| compound | space group | system | method | remark | result | lab value |
|---|---|---|---|---|---|---|
| L12 PtAu$_3$ | - | - | DFT-PBE | - | K$_0$ 164 GPa | - |
| In$_2$Ga$_4$P$_3$Sb$_3$ | Pmm2, no. 25 | cadmium at the indium position, 1 in 4 | DFT-r2SCAN | - | lattice parameter a 4.062 angstrom; b lattice parameter 12.83 angstrom; unit cell dimension c 5.941 angstrom; average distance from the dopant site to its 4 nearest neighbors 2.706 angstrom; change in average atomic volume -1.083 % | - |
| beta-InSe | - | two-dimensional crystal, 2 layers | DFT (LDA) | - | cleavage energy 0.16 J/m2 | - |
| dhcp Pd | P63/mmc | - | DFT-PBEsol | - | density of states within about 0.2 eV of the Fermi energy 2.132 states/eV per atom; ⟨v$_F$⟩ 2.389 10⁵ m/s | - |
| Mg$_2$PBr | R3m, no. 160 | - | DFT-HSE06 | - | calculated maximum bandgap in the neighbourhood of the Fermi energy 1.190 eV; calculated HOMO-LUMO gap 1.190 eV | - |
| ordered Hf$_{0.5}$Zr$_{0.25}$Ti$_{0.25}$Si$_2$ | Pm, no. 6 | arsenic at the silicon position (site 6 of 8), 1 in 16 | DFT (LDA) | - | lattice parameter a 7.214 angstrom; b lattice parameter 3.607 angstrom; unit cell dimension c 7.319 angstrom; average distance from the dopant site to its 8 nearest neighbors 2.680 angstrom; change in average atomic volume 0.600 % | - |
| WSiC2 | R3m | (11-20) surface, 4.7 Å film | DFT-r2SCAN | - | work function 4.66 eV | - |
| ordered TiSn$_{0.5}$Ge$_{0.5}$O$_4$ | Immm, no. 71 | - | DFT-PBEsol | - | static relative permittivity 115.6 | - |
| (110)-oriented zinc-blende InAs surface | - | 10.9 Å film | HSE06+D3(BJ) | - | E$_{vac}$ − E$_{VBM}$ 5.24 eV | ionisation energy = 5.37 eV (single crystal, (110) face, 1x1 surface) |
| TiSiO$_4$ | F-43m, no. 216 | gallium at the titanium position, 1 in 4 | DFT-PBE | doubtful | net spin magnetic moment per cell 0.183 μB; largest single-site spin moment (m$_{max}$) 0.014 μB | - |
| ZrS | - | film, in (110) orientation,, about 8 Å thick, with P for the outermost S | DFT-PBE | - | work function 3.69 eV | - |
| (11-20)-oriented HfZrVN$_3$ surface | P3m1, no. 156 | 4.7 Å film | DFT-r2SCAN | doubtful | work function 3.41 eV | - |
| WMoS2Se2 | P-6m2 | neutral Se vacancy, 24-atom cell | PBE0@PBE | - | calculated maximum bandgap in the neighbourhood of the Fermi energy 1.544 eV; calculated HOMO-LUMO gap 1.544 eV | WMoS2Se2 (alloy, P63/mmc): optical gap = 1.74 eV (nanostructure, UV-Vis absorbance) |
| Sc$_4$AlInN$_6$ | Cmmm, no. 65 | - | MACE-MPA-0 (machine-learned potential) | doubtful: the cell and its end members may not have kept one structure | alloy formation enthalpy from the I4/mmm parent compounds Sc$_2$InN$_3$ and Sc$_2$AlN$_3$ 16.24 meV/atom | - |
| (100)-oriented beta-NaFeO2-type MgSiN$_2$ surface | - | 10.6 Å film | PBEsol+D3 | - | E$_{vac}$ − E$_{VBM}$ 4.67 eV | - |
| ordered WS$_{1.5}$Se$_{0.5}$ | Pmm2, no. 25 | - | DFT-HSE06 | - | calculated maximum bandgap in the neighbourhood of the Fermi energy 1.428 eV; calculated HOMO-LUMO gap 1.428 eV | - |
| GeSi$_5$ | Cm, no. 8 | arsenic at the silicon position (site 1 of 10), 1 in 30 | DFT (LDA) | doubtful: it includes the strain energy of another functional's geometry | substitution energy E$_{sub}$ 0.26 eV | - |
| (11-20)-oriented NbAlN$_2$ surface | P-3m1, no. 164 | 7.2 Å film | DFT (LDA) | - | specific surface energy 2.92 J/m2 | - |
| ordered BaZr$_{0.5}$Hf$_{0.25}$Ti$_{0.25}$O$_3$ | I4mm, no. 107 | - | rSCAN | - | atomic volume 14.2 Å³ per atom | - |
| rutile TiO$_2$ | - | neutral interstitial oxygen, 24-atom cell, O-rich | AM05 | doubtful: it includes the strain energy of another functional's geometry | formation energy 1.90 eV | - |
| RuB2-type OsB$_2$ | - | - | DFT-PBEsol | - | lattice parameter a 2.866 angstrom; b lattice parameter 4.679 angstrom; unit cell dimension c 4.070 angstrom; mass per unit volume 12.89 g/cm³; mean nearest-neighbour distance 1.936 angstrom; minimum nearest-neighbour distance 1.818 angstrom | a = 2.872, b = 4.684, c = 4.096 Å (diffraction, on the paper's own axes), density = 12.83 g/cm³ (orthorhombic, theoretical density from lattice) |
| Co$_5$NiCu$_2$ | P2/m, no. 10 | - | DFT-PBE | - | calculated band gap 0.00 eV | - |
| SrCuSb | P6$_3$/mmc, no. 194 | selenium at the antimony position, 1 in 8 | SevenNet-l3i5 (machine-learned potential) | - | substitution energy E$_{sub}$ -0.77 eV | - |
| CaF$_2$ | Fm-3m, no. 225 | sulfur at the fluorine position, 1 in 32 | DFT-r2SCAN | - | substitution energy E$_{sub}$ 7.62 eV | - |